DFT results

According to PET-OMat-S (machine-learned potential), rhombohedral Al<sub>4</sub>C<sub>3</sub> (-2.4% biaxial strain in the (0001) plane) (remark: without LO-TO splitting) has a maximum zone-center phonon frequency (no LO-TO splitting) of 820 cm^-1. Experimentally, Al4C3 (R-3m) has a highest zone-centre phonon of 864 cm⁻¹ (the highest of six Raman-active modes, at room temperature, by Raman spectroscopy, on a powder). According to DFT-PBE, ZnSe has an electron effective mass of 0.10 m₀. In experiments on ZnSe (F-43m), the electron mass is 0.17 m_e. According to DFT-PBEsol, zinc-blende BP [F-43m] (at 8 GPa) has a lattice thermal conductivity at 300 K, averaged over x, y and z of 646.1 W/(m·K) and an orientation-averaged phonon thermal conductivity at 300 K for isotopically pure material of 742.4 W/(m·K). As measured, BP (F-43m) at ambient pressure has a thermal conductivity of 490 W/(m K) (295 K, time-domain thermoreflectance). At the PET-OMAD-S (machine-learned potential) level, InGaSb2N4 [I-4] (remark: without LO-TO splitting) shows a maximum zone-center phonon frequency (no LO-TO splitting) of 536 cm^-1. At the HSE06@PBE level, rutile ZnF2 [P42/mnm] shows a calculated E<sub>g</sub>^dir of 6.100 eV. In the lab, it shows a band gap of 7.0 eV. According to DFT-PBEsol, B2 CoGa [Pm-3m] (on the lattice of CoAl) has a near-Fermi-level density of states (DOS, window half-width ≈ 0.2 eV) of 0.579 states/eV per atom, a ⟨v<sub>F</sub>⟩ of 2.827 10⁵ m/s, a modulus of rigidity (Hill average) of 80.73 GPa, a Hill Young's modulus E<sub>H</sub> of 215.7 GPa, an elastic tensor component C<sub>11</sub> of 270.6 GPa and an elastic tensor component C<sub>12</sub> of 193.4 GPa. At the DFT-r2SCAN level, VNbC [I-4m2] shows an average volume per atom of 13 Å³ per atom. At the DFT-r2SCAN level, hcp Mg (+1% biaxial strain in the (0001) plane) shows a near-Fermi-level density of states (DOS, window half-width ≈ 0.2 eV) of 0.392 states/eV per atom, a Drude ħω_p (rms average over x, y and z) of 7.420 eV, an intraband plasma frequency ω<sub>p</sub> (E ∥ ab) of 7.309 eV, an intraband plasma frequency ω<sub>p</sub> (E ∥ c) of 7.635 eV, a direction-averaged ρλ of 10.39 10⁻¹⁶ Ω m² and a basal-plane resistivity scaling figure of merit (ρ<sub>0λ</sub>) of 10.63 10⁻¹⁶ Ω m². At the DFT-PBEsol level, rhombohedral Ta<sub>2</sub>Nb<sub>3</sub> [R-3m] shows a near-Fermi-level density of states (DOS, window half-width ≈ 0.2 eV) of 1.294 states/eV per atom, a modulus of rigidity (Hill average) of 52.41 GPa, a Hill Young's modulus E<sub>H</sub> of 144.2 GPa, an elastic tensor component C<sub>11</sub> of 257.1 GPa, an elastic tensor component C<sub>12</sub> of 158.7 GPa and an elastic tensor component C<sub>13</sub> of 159.6 GPa. At the DFT-r2SCAN level, rhombohedral TlBiTe<sub>2</sub> [R-3m] shows an average volume per atom of 36 Å³ per atom. At the PBE+D4 level, tetragonal AlBAs<sub>2</sub> [P-4m2] shows an average volume per atom of 18 Å³ per atom. At the DFT-PBEsol level, cubic ZrC shows a B<sub>0</sub> of 237 GPa. When ZrC (Fm-3m) is measured, the bulk modulus is 223 GPa (rock salt, single crystal, from measured single-crystal elastic constants).